crystal  symmetry  case  measured  method  remark  result
NiSbS₄  #10  -  -  PET-OMat-S (machine-learned potential)  doubtful: it relaxed to a cell whose proportions differ from the given one's by over 8%  atomic volume 21.3 Å3/atom
Tm6Mn6As17  I-43m  -  -  PBE  -  atomic volume 20.3 Å3/atom
CsLaNF  R3m  -3% uniaxial strain along [11-20]  -  HSE06@PBE  -  calculated minimum direct band gap 2.456 eV
rocksalt columbium carbide  #225  -  volume = 11.16 Å³/atom (diffraction)  PBE  -  atomic volume 11.2 Å3/atom
Sn2S3Te  Ima2  +4.5% shear strain between [100] and [001]  -  MACE-MPA-0 (machine-learned potential)  -  E_strain 2.500 meV/atom; σ_shear 0.646 GPa
corderoite (Hg3S2Cl2)  I213  -  -  PBE+D3(BJ)  -  lowest optical-branch frequency at the BZ center (negative for an imaginary mode) 29.65 cm^-1
dirubidium molybdate  #12  uniaxially strained by +3% along [100]  -  PBE  -  hole effective mass mh* harmonically averaged over directions 4.345 m0; E_strain 1.563 meV/atom; uniaxial stress σ (positive in tension) 0.786 GPa
Ag₂Na₃  #123  +4.5% shear, axes [100] and [001]  -  PBE  -  density of states within about 0.2 eV of the Fermi energy 0.283 states/eV per atom
SnGeSi₄O₁₂  #5  (001) in-plane biaxial strain of -2%  -  PBE  -  calculated E_gap 3.67 eV
SiGeC₁₄  #44  (100) in-plane biaxial strain of +1.5%  -  CHGNet 0.3.0 (machine-learned potential)  -  atomic volume 7.0 Å3/atom
Cd2HgS2Se  P3m1  -  -  SevenNet-l3i5 (machine-learned potential)  without LO-TO splitting  ω_max(Γ) 264 cm^-1
GeSnSe₄  #164  -  -  PBE+D3(BJ)  -  calculated E_gap 0.00 eV